r2SCAN+U predicts that MnFeSiO4 (Cmc21) has a calculated energy band gap of 2.28 eV. HSEsol predicts that CdCa2As2 (Cmc21) has a calculated energy band gap of 1.58 eV. When it is measured, the band gap is 1.0 eV (UV/vis absorption). DD-r2SCANH with spin-orbit coupling predicts that MoV2O8 (Cmm2) has a calculated energy band gap of 2.47 eV. HSE06 hybrid DFT predicts that bixbyite Gd2O3 has a calculated energy band gap of 5.25 eV. When it is measured, the band gap is 5.2 eV. HSE06 hybrid DFT predicts that CuPt-ordered InAs0.5P0.5 (R3m) has a calculated energy band gap of 0.83 eV. DD-r2SCANH with spin-orbit coupling gives Cu2SrSiS4 (I-42m) a calculated energy band gap of 2.67 eV. When Cu2SrSiS4 (trigonal) is measured, the band gap is 3.4 eV. an optimally tuned hybrid with spin-orbit coupling gives ScLuSrO4 (Cmc21) a calculated energy band gap of 5.35 eV. HSE06 hybrid DFT predicts that PdBa2H4 (P21/m) has a calculated energy band gap of 1.89 eV. r2SCAN+rVV10 predicts that Tl3PaTe4 (I-43m) has a calculated energy band gap of 0.25 eV. r2SCAN meta-GGA gives IrNi2Si (I4/mcm) a calculated energy band gap of 0.00 eV. HSE06 hybrid DFT gives ZrO2 (P-43m) a calculated energy band gap of 5.79 eV. As measured, ZrO2 (P21/c) has a band gap of 5.5 eV. r2SCAN meta-GGA predicts that CsSbF6 (R-3) has a calculated energy band gap of 6.39 eV. HSE06 hybrid DFT predicts that Li2Ti2MoOF14 (I41/a) has a calculated energy band gap of 5.56 eV. HSE06 hybrid DFT predicts that Li3PS4 (P-43m) has a calculated energy band gap of 4.20 eV. HSE06 hybrid DFT predicts that Hf3Tl2Se4Br6 (R-3) has a calculated energy band gap of 1.24 eV. r2SCAN meta-GGA predicts that Sr5Ba2I12 (P-3m1) has a calculated energy band gap of 0.00 eV.